Task: estimate the SevenNet-l3i5 (machine-learned potential) result for chalcopyrite lithium indium telluride ((001) plane strained biaxially by +3%) (remark: without LO-TO splitting).
Answer: highest optical phonon frequency at Γ 281 1/cm

Task: estimate the optB88-vdW result for PtTaSe₄ [#10] (lattice fixed to that of TaPtS₄).
Answer: mean density of states in a window of roughly ±0.2 eV centred on EF 0.607 states/eV per atom

Task: estimate the PBE result for FeRuBi₂O₆ [#146].
Answer: a 5.665 Å, c lattice constant 13.85 Å, ρ 8.682 g/cm3, mean nearest-neighbour (NN) spacing 2.088 Å, minimum first-shell distance around Fe 1.986 Å and longest Fe bond length in the first coordination shell 2.185 Å

Task: estimate the LDA result for ordered InCl₀.₅I₀.₅ [#38] ((001) plane strained biaxially by +3.6%) (remark: doubtful: the k-points may have missed a band edge, or a crossing of bands).
Answer: me* 0.33 m₀

Task: estimate the LDA result for Zr₂PbBaO₆ [#65] (remark: without LO-TO splitting).
Answer: highest optical phonon frequency at Γ 779 1/cm

Task: estimate the PBE result for SnSrS₃ [#38] (under 3 GPa).
Answer: a 5.205 Å, b-axis length 7.443 Å, c lattice constant 6.257 Å, ρ 4.145 g/cm3, mean nearest-neighbour (NN) spacing 2.640 Å and minimum first-shell distance around Sn 2.517 Å

Q: What does LDA give for AgAuCd₂ [#225]?
A: The formation energy from the elements is -0.15 eV atom⁻¹.

Q: What does r²SCAN give for Al₂LuYO₆ [#164] ((101̄0) plane strained biaxially by +2%)?
A: The volume per atom is 11.8 A^3/atom.

Q: What does PBEsol give for ordered Si₀.₅Ge₀.₂₅Sn₀.₂₅ [#115] (-1% [001] uniaxial strain)?
A: The volume per atom is 24.0 A^3/atom.

Task: estimate the PBEsol result for Sn4SiGe3 [P3m1] (+1.5% biaxial strain in the (0001) plane).
Answer: E_strain 4.149 meV/atom and mean in-plane stress (negative in compression) 1.740 GPa

Task: estimate the PBE+D3 result for ordered AlAs₀.₅Sb₀.₅ [#160] ((0001) plane strained biaxially by +1.5%).
Answer: lowest optical phonon frequency at Γ (imaginary shown as negative) 61.34 1/cm

Q: What does PBEsol give for an atomically thin sheet of ScInSTe₂ (strained +2% along both in-plane axes) (remark: doubtful)?
A: The electron affinity χ is 4.76 eV.

Task: estimate the MACE-MPA-0 (machine-learned potential) result for SnZnAu₂Te₄ [#121].
Answer: volume per atom 32.8 A^3/atom

Q: What does PBEsol give for InY₃N₄ [#166]?
A: The formation energy from the elements is -1.38 eV atom⁻¹.

Q: What does r²SCAN give for cadmium metastannate [#62] (+0.75% [010] uniaxial strain)?
A: The calculated band-gap energy is 1.53 eV.
In experiments on unstrained CdSnO3 (Pnma), the band gap is 3.0 eV (powder).

Task: estimate the PBE result for Zn₂MgSeTe₂ [#156].
Answer: elastic stiffness constant C13 25.76 GPa, elastic stiffness constant C33 81.12 GPa, elastic stiffness constant C44 16.16 GPa, Poisson's ratio (Voigt–Reuss–Hill average) 0.307, longitudinal wave speed cL in a polycrystal 3.795 km/s and polycrystalline transverse sound velocity 2.003 km/s

Q: What does PBE+D3(BJ) give for ordered ZnS₀.₅Se₀.₅ [#115] (-1.5% [100] uniaxial strain)?
A: The calculated lowest direct bandgap is 1.764 eV.

Q: What does r²SCAN0 give for ordered Ge₀.₂₅Si₀.₇₅O₂ [#47] (remark: doubtful: it includes the strain energy of another functional's geometry)?
A: The relative energy E_rel (reference: Immm ordering) is 8.864 meV/atom.

Task: estimate the r²SCAN result for SnZnCu₂S₃Se [#1] (+2.4% [010] uniaxial strain).
Answer: longest Zn bond length in the first coordination shell 2.453 Å and mean transverse strain ε_trans -0.908 %

Q: What does HSE06@PBE give for SrGa2As2 [P21/c] (-3% biaxial strain in the (001) plane) (remark: doubtful: the k-points may have missed a band edge, or a crossing of bands)?
A: The calculated band-gap energy is 1.53 eV.

Q: What does PBE give for ordered Nb₀.₅Ta₀.₅VSi₂ [#47] (lattice fixed to that of HfTaV₂Si₄)?
A: The mean density of states in a window of roughly ±0.2 eV centred on EF is 0.625 states/eV per atom.

Q: What does HSE06@PBE give for calcite-type sodium nitrate?
A: The calculated lowest direct bandgap is 5.516 eV.

Task: estimate the PBE+D3(BJ) result for trigonal Te [P3121] (+1.5% biaxial strain in the (0001) plane, other dimensions held).
Answer: E_strain 2.713 meV/atom and mean in-plane stress (negative in compression) 0.891 GPa

Task: estimate the PBEsol result for Be₂RbBO₃F₂ [#155] (-3% [0001] uniaxial strain).
Answer: hole effective mass (harmonic mean over directions) 2.635 m₀, E_strain 1.220 meV/atom and σ_uniaxial (tensile > 0) -0.948 GPa